Simulation summary

| compound | symmetry | system | experiment | functional | remark | formation energy from the elements [eV atom⁻¹] |
|---|---|---|---|---|---|---|
| HfZr2TiS8 | I-42m | - | - | GGA-PBEsol | - | -1.3 |
| Ni7Ge2Si2 | P3m1 | - | - | GGA-PBEsol | - | -0.4 |
| ordered Sn0.125Si0.875 | P-43m | - | - | GGA-PBE | - | 0.1 |
| InGaAlN3 | Imm2 | - | - | GGA-PBE | - | -0.2 |
| ScTaAs2Cl2 | P2/m | - | - | PBE+D3(BJ) | - | -0.8 |
| ilmenite cadmium metastannate | - | - | - | revTPSS | doubtful: it includes the strain energy of another functional's geometry | -1.5 |
| CdHgZn6S8 | P3m1 | - | - | GGA-PBE | doubtful: it includes the strain energy of another functional's geometry | -0.7 |
| barium ferroniobate | P4/mmm | FM | - | r²SCAN | doubtful: it includes the strain energy of another functional's geometry | -2.8 |
| In5AlSb6 | P3m1 | - | - | SCAN | doubtful: it includes the strain energy of another functional's geometry | -0.2 |
| LaNi6Si4 | P-6m2 | - | - | GGA-PBE | - | -0.6 |
| Ge2ZrNbO6 | P4/mmm | - | - | SevenNet-l3i5 (machine-learned potential) | - | -1.9 |
| InNaO | P4/mmm | - | - | GGA-PBE | - | -0.9 |
| ordered Hf0.75Zr0.25N | C2/m | - | - | PET-OMat-S (machine-learned potential) | - | -1.8 |
| ScMn6Sn4Ge2 | P6/mmm | - | - | PET-OMat-S (machine-learned potential) | - | -0.2 |
| YLaAl2Si2 | Imm2 | - | - | GGA-PBE | - | -0.6 |
| MgPb3S2Se2 | Cm | - | - | GGA-PBE | doubtful: it includes the strain energy of another functional's geometry | -0.7 |
| Ag2CrF5 | C2/c | - | - | PBE+U | - | -2.2 |
| zinc-blende lithium bromide | - | - | LiBr (Fm-3m): formation enthalpy -350.2 kJ/mol, or -1.815 eV/atom (298 K, thermochemical tables) | SevenNet-0+D3(BJ) (machine-learned potential) | - | -1.7 |
| ordered In0.75Ga0.25Sb | P-43m | - | - | rSCAN | doubtful: it includes the strain energy of another functional's geometry | -0.2 |
| TeSe | F-43m | - | - | SevenNet-0 (machine-learned potential) | - | 0.2 |
| TiWN2 | R-3m | - | - | GGA-PBEsol | - | -1.1 |
| In2GaAlSe6 | Cm | - | - | MACE-MPA-0+D3(BJ) (machine-learned potential) | - | -0.6 |
| Cs2TeBr3I3 | R3m | - | - | GGA-PBE | doubtful: it includes the strain energy of another functional's geometry | -1.1 |
| HfWO5 | Pm | - | - | r²SCAN | doubtful: it includes the strain energy of another functional's geometry | -2.8 |